Simulation summary

We ran PBEsol on orthorhombic Al₃GaSeTe₃ (space group Immm, orthorhombic) and found that its formation energy is -0.28 eV per atom.
When a wurtzite AlN(10-10) slab (8.1 Å film) is calculated with PBEsol, the surface energy per unit area is 2.29 J/m².
We ran PBEsol on a neutral C interstitial in rock salt InN (space group Fm-3m, cubic) (32-atom cell) and found that its N(E) within ~0.4 eV of E_F is 0.129 states/eV per atom.
We ran RPBE on a neutral C interstitial in fcc Co (27-atom cell, from the pure elements) (remark: doubtful: it includes the strain energy of another functional's geometry) and found that its E_f is 1.13 eV.
We ran PET-OMAD-S (machine-learned potential) on the (11-20) surface of CdZn2Se3 (space group P3m1) (8.3 Å film) and found that its surface energy per unit area is 0.33 J/m².
When a tetragonal GaLiSe₂(110) slab (space group I-42d, tetragonal) (10.4 Å film) is calculated with MS2, the VBM depth below vacuum is 6.24 eV.
When tetragonal HfO₄Sn (space group I4₁/amd, tetragonal) is calculated with PBEsol, the highest Gamma-point phonon wavenumber of the calculated cell is 838.4 1/cm.
When Co-site Pd in fluorite-type CoSi₂ (12.5% Pd) is calculated with PBE, the lattice parameter along the a axis is 5.419 Å, the mean dopant–neighbour distance over the 8 closest atoms is 2.471 Å and the relative change in volume per atom is 2.685 %.
When zinc-blende ZnSe (space group F-43m) is calculated with PBEsol, the volume is 22.4 A^3/atom. Experiment gives ZnSe (F-43m) a volume of 22.76 Å³/atom (diffraction).
We ran PBE+D3(BJ) on a sheet of Sn2SSe3 (space group P-3m1) (1 layer) and found that its conduction band minimum below the vacuum level is 5.30 eV.
We ran LDA on an isolated sheet of rhombohedral AsClTa (space group R3m, rhombohedral) (1 layer) and found that its formation energy is -0.60 eV per atom.
When monoclinic PtS₂Se₂Sn (space group P2/m, monoclinic) is calculated with GLLB-SC, the electron effective mass m* is 0.65 m_0.
We ran PBE on a FeB-type BTi(001) slab (9.1 Å film) and found that its N(E) within ~0.2 eV of E_F is 0.737 states/eV per atom.
When ferruccite (NaBF4) (space group Cmcm) is calculated with PBE, the volume is 12.9 A^3/atom. Experimentally, NaBF4 (Cmcm) has a volume of 12.11 Å³/atom (diffraction).
When O-site N (next to 2 Ru and 1 W) in orthorhombic O₄RuW (space group Cmmm, orthorhombic) (under -2% of biaxial strain in the (010) plane ({110} on the underlying tetragonal axes), 25% N) is calculated with PBEsol (remark: doubtful: the average over energy may be far from the value at the Fermi level itself, and can even change the other way), the N(E) within ~0.4 eV of E_F is 0.462 states/eV per atom.
When Ga2GeSiO7 (space group Cm) is calculated with rSCAN (remark: doubtful: it includes the strain energy of another functional's geometry), the formation energy is -2.26 eV per atom.
We ran rSCAN on a (110)-cut slab of AlAs (about 12 Å thick, with Sb for the outermost As) and found that its VBM depth below vacuum is 5.00 eV.
We ran PBE on a fluorite CaF₂(111) slab (6.3 Å film) and found that its conduction band minimum below the vacuum level is 1.50 eV.
We ran PBE0@PBE on a sheet of 1T-HfS2 (space group P-3m1) (2 layers) and found that its computed minimum direct band gap is 3.742 eV.
When Ge-site In in half-Heusler GePtTi (1 in 8) is calculated with LDA (remark: doubtful: it includes the strain energy of another functional's geometry), the substitution energy is 1.28 eV.
When Ag-site Pb in tetragonal AgAl₅Ta₂ (space group P4/mmm, tetragonal) (1 in 4) is calculated with PET-MAD-S 1.6 (machine-learned potential), the substitution energy is 0.29 eV.
When Hg-site Ag (site 1 of 2) in trigonal CdHg₂S₃ (space group P3m1, trigonal) (1 in 8) is calculated with PBEsol, the lattice parameter along the a axis is 4.130 Å, the cell parameter along the c axis is 10.12 Å, the mean dopant–neighbour distance over the 4 closest atoms is 2.465 Å and the relative change in volume per atom is -1.483 %.
We ran PBEsol on thortveitite-type Ge₂In₂O₇ (space group C2/m, monoclinic) and found that its volume is 13.0 A^3/atom. Experiment gives it a volume of 12.73 Å³/atom (300 K, diffraction).
When monoclinic Al₂As₃Ga₄P₃ (space group Cm, monoclinic) is calculated with PBE, the computed electronic band gap is 0.98 eV.
When cubic Na₄Nb₃O₁₂Ta (space group Im-3m, cubic) is calculated with SevenNet-0 (machine-learned potential), the formation energy is -2.48 eV per atom.
We ran LDA on vanadium-site Ti in rock salt CV (6.25% Ti) and found that its N(E) within ~0.4 eV of E_F is 0.513 states/eV per atom.
We ran PBE on Ga-site Ti (site 3 of 6) in monoclinic AsGa₃Sb₂ (space group Pm, monoclinic) (1 in 12) (remark: doubtful: the moment doesn't fit the electron count, so bands are partly filled on this k-mesh) and found that its net spin magnetic moment per cell is 0.786 Bohr magnetons and its largest single-site spin moment (m_max) is 0.615 Bohr magnetons.
When Ge-site In (next to 4 Ge) in trigonal CGe₃ (space group P3m1, trigonal) (1 in 27) is calculated with GFN1-xTB (tight binding), the N(E) within ~0.4 eV of E_F is 0.125 states/eV per atom.
We ran PBEsol on neutral interstitial Cl in tetragonal Bi₂ClLaO₄ (space group P4/mmm, tetragonal) (32-atom cell) (remark: doubtful) and found that its net spin magnetic moment per cell is 0.223 Bohr magnetons and its largest single-site spin moment (m_max) is 0.033 Bohr magnetons.
When tetragonal ordered Mg₀.₅Cd₀.₅O (space group P-4m2, tetragonal) is calculated with r2SCAN0 (remark: doubtful: it includes the strain energy of another functional's geometry), the CdO–MgO mixing energy (F-43m endmembers as reference) is 8.177 meV/atom.
When a tetragonal AsBaCdF(100) slab (space group P4/nmm, tetragonal) (8.8 Å film) is calculated with PBE0@PBE, the VBM depth below vacuum is 4.24 eV.
When a cubic LiPd₂Sn(110) slab (space group Fm-3m, cubic) (8.9 Å film) is calculated with r2SCAN+rVV10, the N(E) within ~0.2 eV of E_F is 0.378 states/eV per atom.